DFT results

DFT (PBE) predicts that tetragonal CaO2STi (#123) has a calculated band gap of 0.8 eV.
DFT (PBEsol) predicts that orthorhombic AgAs2CuS2 (#31) (-0.5% uniaxial strain along [100]) has a calculated band gap of 0.0 eV.
r2SCAN meta-GGA predicts that hexagonal SeTe2Y2 (#187) (on the lattice of Y2STe2) has a calculated band gap of 0.8 eV.
DFT (PBE) gives hexagonal NaNbO2 (#194) a calculated band gap of 1.4 eV.
r2SCAN meta-GGA gives hexagonal CrN2Ti (#194) (on the lattice of CrMoN2) a calculated band gap of 0.0 eV.
HSE06 hybrid DFT gives orthorhombic PZT 50/50 (Pb2ZrTiO6) (#25) a calculated band gap of 3.4 eV.
mBJ gives hexagonal OSeW (#187) (-4.5% uniaxial strain along [0001], other dimensions held) (remark: doubtful: the gap is so narrow that the bands may be crossed or inverted) a calculated band gap of 0.1 eV.
MS2 predicts that tetragonal CrHf4N5 (#87) (-2% biaxial strain in the (001) plane) has a calculated band gap of 0.0 eV.
DFT (PBE) gives orthorhombic O6Pb2ScTa (#25) (-1% uniaxial strain along [100]) a calculated band gap of 2.5 eV.
HSE06+D3(BJ) predicts that cubic AsCuLi2 (#225) has a calculated band gap of 0.0 eV.
DFT (PBEsol) gives rhombohedral Na2O6SnTe (#148) a calculated band gap of 1.3 eV.
DFT (PBEsol) gives FeSiO3 (C2/c) (spins alternating (001) planes) a calculated band gap of 0.5 eV.
PBE+D3 gives orthorhombic C2Ge2Si3Sn (#25) (+1.2% biaxial strain in the (100) plane) a calculated band gap of 0.0 eV.
optB88-vdW gives monoclinic Mo3Te8W (#6) (at 8 GPa) a calculated band gap of 0.0 eV.
WC gives α-cesium lead bromide a calculated band gap of 1.4 eV.
PW91 gives monoclinic Co4NiRh (#8) (+3% biaxial strain in the (001) plane) a calculated band gap of 0.0 eV.
HSE06 hybrid DFT predicts that rhombohedral scandium oxide (Sc2O3) (#167) (at 2 GPa) has a calculated band gap of 6.1 eV. Experimentally, Sc2O3 (Ia-3) at ambient pressure has a band gap of 6.3 eV.
rSCAN gives rhombohedral S3Se2Zn5 (#160) a calculated band gap of 1.9 eV.
r2SCAN0 gives rhombohedral MgPbS2 (#166) a calculated band gap of 2.2 eV.
HSE06@PBE gives monoclinic Ge4S2SeTe (#6) a calculated band gap of 1.1 eV.
SCAN predicts that rhombohedral Hg2STe (#166) has a calculated band gap of 0.0 eV.
DFT (PBE) gives an ultrathin sheet of As2Br2HfTi (+2% biaxial strain in its plane) a calculated band gap of 1.4 eV.
DFT-LDA predicts that monoclinic Nb2Se5 (#10) (at 2 GPa) has a calculated band gap of 0.0 eV.
DFT (PBEsol) predicts that rhombohedral As2Cu4Sr (#166) (-2% biaxial strain in the (0001) plane) has a calculated band gap of 0.0 eV.